- trigonal TiSnS₃Se in P3m1: hybrid DFT (HSE06) calculated direct gap Eg,dir 0.914 eV
- Sn2HfRuO6 in P4/mmm: DFT-PBEsol DOS near EF (about ±0.2 eV) 0.386 states/eV per atom, spin polarization around the Fermi energy 6.87 %, maximum local spin moment 0.709 μB
- rock-salt vanadium monocarbide in Fm3̄m: DFT (LDA) average volume per atom 8.6 Å3/atom; vs lab value: volume 9.14 Å³/atom (diffraction)
- trigonal SnPtS₄ in P3m1: PBE+D3(BJ) (remark: doubtful) harmonic average of the effective mass of holes over crystal directions 1.325 m₀
- hexagonal ScVPSb in P6₃mc, 10 GPa: SCAN (remark: doubtful) DOS near EF (about ±0.2 eV) 0.245 states/eV per atom
- niobium metal: DFT-PBEsol B0 180 GPa; vs lab value: bulk modulus 171 GPa (isothermal, K' fixed at ultrasonic value, high-pressure X-ray diffraction)
- CoNiB in Fmmm, -2.4% biaxial strain in the (100) plane: DFT-PBEsol DOS near EF (about ±0.2 eV) 0.807 states/eV per atom, spin polarization around the Fermi energy -21.24 %, maximum local spin moment 0.538 μB, energy difference ΔE with respect to the unstrained lattice 17.64 meV atom⁻¹, average in-plane stress (tensile positive) -14.35 GPa
- Au3Fe in C2/m: DFT-PBE avg. NN distance at the Au site (12 neighbors) 2.878 Å
- HfSnS4 in P-3m1, -1.6% uniaxial strain along [11-20]: rev-vdW-DF2 average volume per atom 22.3 Å3/atom
- tetragonal ZrMnAuIn in P4mm: DFT-PBE enthalpy of formation -0.18 eV per atom
- 2H-tungsten(IV) selenide, ε_biax = -3.6% in the (0001) plane: optB88-vdW average volume per atom 20.4 Å3/atom; vs lab value: unstrained WSe2 (P63/mmc): volume 20.15 Å³/atom (diffraction)
- Ge8SSe7 in Cm: GLLB-SC harmonic average of the effective mass of holes over crystal directions 0.454 m₀
- AsSbSTe2, sheet: LAK (remark: doubtful) E_vac − E_CBM 5.08 eV
- monoclinic HfWTi₂O₈ in Cm: DFT-PBEsol average volume per atom 12.7 Å3/atom
- cubic Li₂RhAl in F4̄3m, with the lattice vectors of Li₂RhGa: DFT-PBEsol DOS near EF (about ±0.2 eV) 0.325 states/eV per atom, mean carrier speed at the Fermi energy 7.930 10⁵ m/s, direction-averaged Drude plasma frequency 6.611 eV, ρ0λ averaged over transport directions 9.450 10⁻¹⁶ Ω m²
- monoclinic Pt₅NiGe₂Si₂ in Cm, (001)-plane biaxial strain: -3%, cell clamped out of plane: DFT (LDA) average nearest-neighbour interatomic distance 2.385 Å, shortest Ni nearest-neighbour distance 2.332 Å, longest Ni bond length in the first coordination shell 2.674 Å
- orthorhombic HfSnO₄ in Cmmm, (001)-plane biaxial strain: +3%, cell clamped out of plane: DFT-PBEsol lowest Γ-point phonon frequency excluding acoustic modes (imaginary reported as negative) 118.1 cm^-1, mean electronic dielectric constant ε∞ 4.653, direction-averaged n(0) 2.157
- rhombohedral Sc₂Ni₁₇C₃ in R3̄m: DFT-PBE enthalpy of formation -0.09 eV per atom
- cubic elemental tin in Pm3̄m: WC+SOC (remark: doubtful) DOS near EF (about ±0.2 eV) 0.573 states/eV per atom
- SnTi3O8 in P3m1: DFT-PBE average volume per atom 25.9 Å3/atom
- Ag2TaNbO6 in C2: HSE06@PBE calculated band-gap energy 3.04 eV
- orthorhombic Hf₂ZrNbO₈ in Cmmm: MACE-MPA-0 (machine-learned potential) isotropic shear modulus μ (Hill approximation) 84.36 GPa, E_Hill 222.4 GPa, polycrystalline Poisson's ratio ν (Hill average) 0.318, speed of sound (longitudinal, polycrystalline) 6.612 km/s, transverse acoustic velocity vT in polycrystalline form 3.415 km/s, θD from the mean sound velocity 486.6 K
- rutile magnesium difluoride in P4₂/mnm, ε_biax = +3% in the (001) plane: DFT-PBE lattice constant a 4.824 Å, c-axis lattice parameter 3.034 Å, calculated density 2.930 g/cm^3, average nearest-neighbour interatomic distance 2.021 Å, shortest F nearest-neighbour distance 2.021 Å, longest F bond length in the first coordination shell 2.077 Å; vs lab value: unstrained MgF2 (P42/mnm): density 3.18 g/cm³ (Irtran 1); unstrained MgF2 (tetragonal, P42/mnm): a = 4.621 Å
- simple cubic Bi in Pm-3m: DFT-PBE average volume per atom 35.1 Å3/atom; vs lab value: Bi (R-3m): volume 35.38 Å³/atom (diffraction)
- W2MoReS8 in P-6m2, +4.5% shear strain between [1-100] and [0001]: r2SCAN+rVV10 DOS near EF (about ±0.4 eV) 0.242 states/eV per atom
- monoclinic CuZr in Cm: DFT-PBEsol lattice constant a 6.436 Å, b 8.162 Å, c-axis lattice parameter 5.301 Å, calculated density 7.618 g/cm^3, average nearest-neighbour interatomic distance 2.611 Å, ∠(a, c) of the conventional cell 104.3 °; vs lab value: CuZr (amorphous): density 7.3 g/cm³
- orthorhombic TiGeO₄ in Pmmm: GW (G0W0 from PBE) calculated direct gap Eg,dir 2.835 eV
- tetragonal dihydrogen monoxide in P4₂nm: DFT (LDA) (remark: doubtful) harmonic average of the effective mass of holes over crystal directions 1.815 m₀
- SrGa2P2 in P63/mmc, on the lattice of CaGa2P2: DFT-PBE elastic stiffness coefficient c44 47.92 GPa, polycrystalline Poisson's ratio ν (Hill average) 0.246, speed of sound (longitudinal, polycrystalline) 5.623 km/s, transverse acoustic velocity vT in polycrystalline form 3.264 km/s, θD from the mean sound velocity 388.2 K
- CuAl3 in C2/m, +1.2% uniaxial strain along [100]: DFT-PBEsol average volume per atom 14.8 Å3/atom
- W3MoSe8 in Imm2, -4.5% biaxial strain in the (010) plane, other dimensions held: GFN1-xTB (tight binding) (remark: doubtful) electron effective mass 0.45 m₀
- orthorhombic NbWMo₅ in Fmm2, +1.6% uniaxial strain parallel to [001]: DFT-PBEsol longest W bond length in the first coordination shell 2.738 Å, mean lateral strain ε_lat -0.486 %